Ca$_{3}$Sn$_{2}$Cu$_{2}$As$_{4}$ (P$\bar{3}$m1, no. 164) by DFT-PBEsol (remark: without LO-TO splitting) => highest Γ-point phonon frequency 241 cm-1
Hf2NiSi2 (Immm) by DFT-HSE06 (remark: without LO-TO splitting) => highest Γ-point phonon frequency 391 cm-1
Rb$_{3}$MoO$_{3}$F$_{3}$ (R3, no. 146) by CHGNet 0.3.0+D3(BJ) (machine-learned potential) (remark: without LO-TO splitting) => highest Γ-point phonon frequency 888 cm-1
Bi$_{4}$Se$_{3}$ (R$\bar{3}$m, no. 166) by rVV10 (remark: without LO-TO splitting) => highest Γ-point phonon frequency 156 cm-1
yttrium sesquiselenide (C2/m, no. 12), -3% biaxial strain parallel to (001) by DFT-r2SCAN (remark: without LO-TO splitting) => highest Γ-point phonon frequency 236 cm-1
TiPtS$_{3}$Se (P3m1, no. 156), -0.8% biaxial strain parallel to (0001) by rVV10 (remark: without LO-TO splitting) => highest Γ-point phonon frequency 335 cm-1
MgLa$_{2}$SnO$_{6}$ (R$\bar{3}$, no. 148), uniaxial strain ∥ [0001]: +2.4%, transverse dimensions constant by DFT-r2SCAN (remark: without LO-TO splitting) => highest Γ-point phonon frequency 662 cm-1 [experiment: unstrained MgLa2SnO6 (P21/c): highest zone-centre phonon 668.6 cm⁻¹ (powder, Raman)]
bismuth orthoniobate (Cmc2$_{1}$, no. 36) by DFT-r2SCAN (remark: without LO-TO splitting) => highest Γ-point phonon frequency 876 cm-1 [experiment: BiNbO4 (Pnna): highest zone-centre phonon 894 cm⁻¹ (powder, Raman scattering at room temperature)]